DFT results

r2SCAN run on Ti4VCN4 in Immm, (001) plane strained biaxially by +0.8% finished: longest N bond length in the first coordination shell = 2.153 Å, strain along the (001) plane normal = -0.463 %
AM05 run on NaLiSc2Te4 in P4/mmm (remark: doubtful) finished: density of states within about 0.2 eV of the Fermi energy = 0.161 states/eV per atom
PET-OMat-S (machine-learned potential) run on MnSb4 in C2/m finished: Debye temperature from elastic constants = 233.5 K
rSCAN run on VTaNbC3 in P-3m1, ordered, space group P-3m1, 0% unlike pairs finished: density of states within about 0.4 eV of the Fermi energy = 0.422 states/eV per atom
PBEsol run on cubic perovskite cesium magnesium fluoride finished: direction-averaged optical dielectric constant = 2.511, directionally averaged long-wavelength refractive index = 1.585, Δn (n_e − n_o) = 0.000
SevenNet-0 (machine-learned potential) run on Lu2GaAlO6 in Cm finished: lowest ω_opt(Γ) (< 0 if imaginary) = 79.35 cm⁻¹
rev-vdW-DF2 run on ScGe2SbTe5 in P3m1, (10-10) plane strained biaxially by +1% finished: orientationally averaged effective hole mass (harmonic average) = 0.162 m0, strain-induced change in total energy = 1.343 meV per atom, direction-averaged in-plane stress σ_ip (positive for tension) = 0.757 GPa
PET-OMat-S (machine-learned potential) run on Ge3Si3N8 in R-3m, +3.6% uniaxial strain parallel to [1-100] finished: strain-induced change in total energy = 18.13 meV per atom, uniaxial stress σ (positive in tension) = 16.78 GPa
PBEsol run on SnGe in R3m, +0.5% biaxial strain in the (0001) plane finished: lattice parameter a = 4.338 Å, cell length c = 42.58 Å, mass density = 5.495 g cm⁻³, average nearest-neighbor distance ⟨d_NN⟩ = 2.632 Å, smallest first-neighbour distance of tin = 2.633 Å, longest Sn bond length in the first coordination shell = 2.759 Å
PBE0 run on alpha-quartz-type ferric phosphate, (11-20) plane strained biaxially by -0.5% (remark: not the ground state) finished: magnetization M = 0.83 μB/atom
PBE+D3(BJ) run on Li5Cl4Br in I4/mmm (remark: doubtful: it includes the strain energy of another functional's geometry) finished: E_f = -1.93 eV atom⁻¹
HSE06@PBE run on niobium pentafluoride in I4/m finished: calculated direct band gap = 7.009 eV
r²SCAN+rVV10 run on Zr2Sn2SSe7, two-dimensional (2D) nanosheet, +2.4% in-plane uniaxial strain perpendicular to the shortest lattice vector finished: calculated band-gap energy = 0.00 eV
PW91 run on palladium finished: density of states within about 0.2 eV of the Fermi energy = 2.244 states/eV per atom, average v_F = 2.709 10⁵ m/s, polycrystalline shear modulus in the Voigt-Reuss-Hill approximation = 39.31 GPa, Hill Young's modulus E_H = 109.3 GPa, single-crystal elastic constant C11 = 192.1 GPa, single-crystal elastic constant C12 = 154.3 GPa; vs observed: shear modulus = 43 GPa (polycrystal, 298 K, coarse-grained, ultrasonic), Young's modulus = 117 GPa (fcc), C11 = 227.1 GPa (cubic, single crystal), C12 = 177.1 GPa (single crystal, 293 K, ultrasonic)
PBEsol run on BaGa2As2 in P21/c, at 1.5 gigapascals finished: lattice parameter a = 7.347 Å, cell parameter along the b axis = 9.700 Å, cell length c = 7.598 Å, mass density = 5.798 g cm⁻³, average nearest-neighbor distance ⟨d_NN⟩ = 2.644 Å, smallest first-neighbour distance of arsenic = 2.498 Å; vs observed: BaGa2As2 (P21/c): a = 7.495 Å (single crystal, single-crystal X-ray diffraction, on the paper's own axes); BaGa2As2 (phase not stated) at ambient pressure: density = 5.53 g/cm³ (200 K, calculated from X-ray cell)
SevenNet-l3i5 (machine-learned potential) run on RbLiTa2O6 in R3m finished: lowest ω_opt(Γ) (< 0 if imaginary) = 62.99 cm⁻¹
PET-OMAD-S (machine-learned potential) run on ScNbB4 in P6/mmm (remark: without LO-TO splitting) finished: highest Γ-point phonon frequency = 786 cm⁻¹
LDA run on cadmium metavanadate in Fm-3m, at 10 gigapascals finished: volume per atom = 10.6 Å3/atom; vs observed: CdV2O6 (C2/m) at ambient pressure: volume = 12.01 Å³/atom (diffraction)
HSE06@PBE run on HfWO5 in C2, +3.6% biaxial strain in the (100) plane, other dimensions held finished: calculated direct band gap = 4.032 eV
LDA run on Mn2NiAg in P4/mmm finished: density of states within about 0.2 eV of the Fermi energy = 0.875 states/eV per atom, average v_F = 2.850 10⁵ m/s, spin polarization around the Fermi energy = -54.47 %, maximum spin magnetic moment on a single atom = 3.312 μ_B
rev-vdW-DF2 run on Zn3GeO4 in R3m, +0.5% biaxial strain in the (0001) plane finished: calculated direct band gap = 0.810 eV
PBE run on LaZn3PAs2 in P-6m2 (remark: doubtful: it includes the strain energy of another functional's geometry) finished: E_f = -0.32 eV atom⁻¹
PBEsol run on MnSbSe2I in C2/m, nonmagnetic calculation finished: calculated band-gap energy = 0.00 eV
PBEsol run on MgPbO3 in R3c finished: polycrystalline shear modulus in the Voigt-Reuss-Hill approximation = 67.71 GPa, Hill Young's modulus E_H = 172.5 GPa, single-crystal elastic constant C11 = 234.9 GPa, single-crystal elastic constant C12 = 99.34 GPa, single-crystal elastic constant C13 = 75.49 GPa